When Pb₂TiSnO₆ (space group P4mm) (+2.4% biaxial strain in the (110) plane) is calculated with MACE-MPA-0 (machine-learned potential), the E_strained − E_unstrained is 8.618 meV per atom and the ⟨σ_∥⟩ (tension positive) is 3.986 GPa. We ran AM05 on W₂MoGe₂Si₄ (space group Cm) (remark: doubtful: it includes the strain energy of another functional's geometry) and found that its ΔH_f is -0.4 eV per atom. When a 2D sheet of WHfS₄ is calculated with PW91, the density of electronic states g(E) within roughly 0.2 eV on either side of the Fermi level is 0.533 states/eV per atom. We ran DFT (PBEsol) on ordered W₀.₃₇₅Mo₀.₆₂₅ (space group C2/m) (+4.5% shear strain between [001] and [010]) and found that its theoretical energy band gap is 0.0 eV. When Mg₂CdZnS₄ (space group P4mm) (at 1.5 GPa) is calculated with DFT (PBE), the theoretical energy band gap is 0.6 eV. When InGa₂Sb₂As (space group Imm2) is calculated with PET-OMat-S (machine-learned potential), the lowest Γ-point phonon frequency excluding acoustic modes (imaginary reported as negative) is 52.47 1/cm. We ran DFT (PBE) on trigonal Y₂O₂S (+2% biaxial strain in the (11-20) plane) and found that its cell length a is 3.848 Å, its length of lattice vector c is 6.751 Å, its crystal density is 4.723 g cm⁻³, its average nearest-neighbor distance ⟨d_NN⟩ is 2.398 Å, its smallest first-neighbour distance of sulfur is 2.904 Å and its longest center-to-vertex distance in the S coordination polyhedron is 2.949 Å. Experiment gives unstrained Y2O2S (P-3m1) a = 3.79, c = 6.596 Å. Experiment gives unstrained Y2O2S (hexagonal, P-3m1) a density of 4.89 g/cm³. We ran SevenNet-0 (machine-learned potential) on SnSiGe2O8 (space group P-1) (+1% biaxial strain in the (001) plane) and found that its volume per atom is 10 Å^3/atom. When ScTaO₄ (space group Cmmm) (-0.8% biaxial strain in the (001) plane) is calculated with DFT (PBEsol), the volume per atom is 12 Å^3/atom. When Na₃CuCl₄ (space group P4̄3m) is calculated with DFT (PBEsol) (remark: doubtful: it includes the strain energy of another functional's geometry), the ΔH_f is -1.4 eV per atom. When HfPt₂SeTe₅ (space group P3m1) is calculated with DFT (r2SCAN) (remark: doubtful: it includes the strain energy of another functional's geometry), the ΔH_f is -0.7 eV per atom. When In₂PI (space group P6̄m2) is calculated with rev-vdW-DF2, the theoretical energy band gap is 0.8 eV. When Ni₆CuAl (space group P4/mmm) (+5.4% shear strain between [001] and [110]) is calculated with MACE-MPA-0 (machine-learned potential), the E_strained − E_unstrained is 12.63 meV per atom and the shear stress σ_s is 6.673 GPa. We ran PET-OMat-S (machine-learned potential) on Ta₂CrCN₂ (space group P6̄m2) (remark: without LO-TO splitting) and found that its highest Γ-point phonon frequency is 704 1/cm. We ran HSE06@PBE on SrMg₂F₆ (space group P3̄m1) and found that its theoretical energy band gap is 8.2 eV. We ran DFT (PBEsol) on Pt2ReGa (space group Fm-3m) and found that its lowest Γ-point phonon frequency excluding acoustic modes (imaginary reported as negative) is 61.17 1/cm. We ran MACE-MPA-0 (machine-learned potential) on Cd2SnGeO6 (space group R3) and found that its single-crystal elastic constant C44 is 70.18 GPa, its Voigt-Reuss-Hill Poisson ratio ν_VRH is 0.290, its longitudinal sound speed in the polycrystalline material is 5.904 km/s, its transverse wave speed c_T in a polycrystalline solid is 3.210 km/s and its elastic Debye temperature θ_D is 468.9 K. When rhombohedral graphite (C) (space group R3̄m) (-1% biaxial strain in the (0001) plane) is calculated with r²SCAN+rVV10, the cell length a is 2.433 Å, the length of lattice vector c is 10.00 Å, the crystal density is 2.335 g cm⁻³, the average nearest-neighbor distance ⟨d_NN⟩ is 1.405 Å, the smallest first-neighbour distance of carbon is 1.405 Å and the longest center-to-vertex distance in the C coordination polyhedron is 1.405 Å. When unstrained C (pyrolytic carbon) is measured, the density is 2.2 g/cm³ (293 K). When unstrained C (β-graphite (rhombohedral, 3R), R-3m) is measured, a = 2.456, c = 10.044 Å. When Hf2MoN3 (space group P-3m1) (+1.2% biaxial strain in the (0001) plane) is calculated with DFT (PBE) (remark: doubtful), the E_strained − E_unstrained is 3.288 meV per atom. When cinnabar HgTe (+0.75% biaxial strain in the (0001) plane) is calculated with DFT (PBEsol) (remark: without LO-TO splitting), the highest Γ-point phonon frequency is 166 1/cm. As measured, HgTe (zinc blende, F-43m) has a highest zone-centre phonon of 116 cm⁻¹ (film, 1.5 K, resonant Raman scattering). We ran DFT (LDA) on ordered Sn₀.₄Si₀.₁Ge₀.₅ (space group Imm2) and found that its theoretical energy band gap is 0.0 eV. We ran Stillinger-Weber (force field) on ordered Hg₀.₈Zn₀.₂S (space group I4̄m2) and found that its lowest Γ-point phonon frequency excluding acoustic modes (imaginary reported as negative) is 35.28 1/cm. When TiPtSe₄ (space group P3̄m1) is calculated with PBE+D3(BJ), the cell length a is 3.645 Å, the length of lattice vector c is 21.59 Å, the crystal density is 7.472 g cm⁻³ and the average nearest-neighbor distance ⟨d_NN⟩ is 2.537 Å. We ran DFT (PBE) on MnCoNi₆ (space group Pmm2) (+3% uniaxial strain along [001]) and found that its density of electronic states g(E) within roughly 0.2 eV on either side of the Fermi level is 1.158 states/eV per atom, its DOS spin polarization near E_F is -63.94 %, its largest single-site spin moment (m_max) is 3.267 μB, its E_strained − E_unstrained is 6.679 meV per atom and its uniaxial stress σ (positive in tension) is 6.400 GPa. When MnFe₅ (space group P3̄m1) is calculated with MEAM (force field), the volume per atom is 12 Å^3/atom. We ran PBE+U on Li₂FeGe₂O₆ (space group Fdd2) and found that its ΔH_f is -2.1 eV per atom. We ran DFT (PBEsol) on Ti4CN3 (space group Pm-3m) (+1% uniaxial strain along [110], other dimensions held) and found that its average nearest-neighbor distance ⟨d_NN⟩ is 2.112 Å, its smallest first-neighbour distance of carbon is 2.112 Å and its longest center-to-vertex distance in the C coordination polyhedron is 2.123 Å. When ordered In₀.₅Al₀.₅Sb (space group P3m1) (-0.75% uniaxial strain along [11-20]) is calculated with GLLB-SC, the theoretical E_g (direct) is 0.870 eV. We ran DFT (PBE) on InGaAl2N4 (space group P3m1) (+1% biaxial strain in the (11-20) plane) and found that its theoretical energy band gap is 1.0 eV. When ordered Sc₀.₆Ga₀.₄N (space group I4/mmm) is calculated with DFT (LDA), the theoretical energy band gap is 0.2 eV. We ran GFN1-xTB (tight binding) on C₃Si₂ (space group R3m) and found that its volume per atom is 10 Å^3/atom. When Sc₂YAlN₄ (space group Pmmm) (at 5 GPa) is calculated with DFT (PBEsol), the volume per atom is 11 Å^3/atom.